r2SCAN run on cubic Lu6Os7Ga16 (Fm-3m) finished: atomic volume = 16.8 Å³/atom
RPBE run on tetragonal HfPdAu (P4/nmm), (001) slab finished: energy of hydrogen adsorption with the revised Perdew–Burke–Ernzerhof (RPBE) functional = -0.01 eV, CO adsorption energy (RPBE) = -0.52 eV, ΔE(*H) − ΔE(*CO) (GGA-RPBE) = 0.52 eV
PBE0 run on monoclinic Ba3Te2O7 (C2/c) finished: net spin moment = 0.00 μB per atom
r²SCAN+rVV10 run on tetragonal SrBeSi2S6 (I4/mcm) finished: formation energy per atom = -1.23 eV atom⁻¹
r2SCAN run on hexagonal CaNb3O6 (P6322) finished: bulk modulus = 135 GPa
r²SCAN+rVV10 for the defects, against the other code's G0W0 band edges run on PrOI (P4/nmm) finished: p-type Fermi-level pinning energy relative to the G₀W₀ valence band maximum = 0.61 eV, n-type doping limit below the G0W0 CBM = -0.28 eV
HSE06 run on monoclinic Bi2W3O12 (C2/c) finished: formation energy per atom = -1.85 eV atom⁻¹
HSE06 run on orthorhombic BeCo2O4 (Pnma) finished: calculated Eg = 3.64 eV
HSEsol run on cubic GdGa15As16 (I-43m) finished: net spin moment = 0.22 μB per atom
r2SCAN run on AlF3 (P-1) finished: G = 62 GPa, tensile modulus = 130 GPa
r2SCAN run on hexagonal NbAlB4 (P6/mmm), hydrogen at an interstitial site (H_i) (remark: in a cell of 18 atoms) finished: interstitial hydrogen binding energy = -1.75 eV, V(host + one H atom) − V(host) = 3.4 Å³
r²SCAN+rVV10 run on Zn3Se2S (Cc) finished: net spin moment = 0.00 μB per atom
r²SCAN+rVV10 run on tetragonal Cs2TeF4 (P4/mmm) finished: calculated Eg^dir = 2.17 eV
r²SCAN+rVV10 run on monoclinic Ca3Al2As4 (C2/c) finished: G = 35 GPa, tensile modulus = 88 GPa
r2SCAN run on GdScAl2O6 (Pmc21), interstitial H finished: interstitial hydrogen binding energy = -3.33 eV, V(host + one H atom) − V(host) = 5.3 Å³, net spin moment change of the simulation cell after inserting one hydrogen atom = 1 μB
r2SCAN run on Hg3Nb13N12 (P-6m2), (0001) surface finished: work function φ = 4.82 eV
r2SCAN run on trigonal HfFe3Al2 (P-3m1) finished: atomic volume = 13.8 Å³/atom
r²SCAN+rVV10 run on tetragonal ordered In0.25Ga0.75N (I-42m) finished: net spin moment = 0.00 μB per atom
r2SCAN run on cubic YCu3V4O12 (Im-3) finished: ρ_calc = 5.79 g/cm^3, formation energy with respect to competing phases = 59 meV/atom, crystal binding energy relative to isolated atoms = 5.71 eV atom⁻¹, density of states at the Fermi level = 0.32 per eV per atom
r2SCAN run on ZrSn3O8 (Pmn21), (010) surface finished: IP = 7.94 eV
r²SCAN+U+rVV10 run on orthorhombic Cu2In2O5 (Pna21), (201) slab finished: surface energy γ = 1.56 J/m²
r2SCAN run on hexagonal NaY2Se3 (P63/mmc) finished: ρ_calc = 4.80 g/cm^3, formation energy with respect to competing phases = 23 meV/atom, crystal binding energy relative to isolated atoms = 4.80 eV atom⁻¹, density of states at the Fermi level = 0.24 per eV per atom
r²SCAN+U run on hexagonal CsVF3 (P63/mmc) finished: bulk modulus = 25 GPa
r²SCAN+rVV10 run on monoclinic ordered Ba0.75Sr0.25Te0.5Se0.5 (Pm) finished: formation energy per atom = -2.22 eV atom⁻¹
HSE06 run on monoclinic LiCaMgSiN3 (C2/m) finished: calculated Eg = 4.20 eV; vs experiment: LiCaMgSiN3 (C2/m): band gap 4.6 eV (powder, doped, UV/vis reflectance edge)
r2SCAN run on Ca4CdO5 (C2/m) finished: bulk modulus = 122 GPa
r2SCAN run on Mo3Au2Si6 (Immm) finished: G = 70.8 GPa, tensile modulus = 188 GPa
r2SCAN run on hexagonal KFe6Co6Ge6 (P-6) finished: atomic volume = 15.0 Å³/atom
r2SCAN run on RuN2 (Pnnm), (101) surface (remark: on (101), next to N and Ru) finished: H2 dissociation barrier relative to the adsorbed molecule at the r2SCAN level = 0.92 eV, H2 dissociation barrier starting from the gas-phase molecule at the r2SCAN level = 0.47 eV, r2SCAN energy of H2 fragments coadsorbed on neighboring sites = -0.18 eV, H2 dissociation TS energy (r2SCAN) = 0.47 eV
r2SCAN run on monoclinic CaAg2ZrO4 (P2/c) finished: ρ_calc = 5.50 g/cm^3, formation energy with respect to competing phases = 6 meV/atom, crystal binding energy relative to isolated atoms = 5.41 eV atom⁻¹
r2SCAN run on triclinic FeNi3Si2P10 (P-1) finished: bulk modulus = 142 GPa
r2SCAN run on hexagonal Ba2ZrNbO6 (P-6m2), neutral missing zirconium atom (V_Zr), zirconium chemical potential at its upper limit finished: E_f = 3.29 eV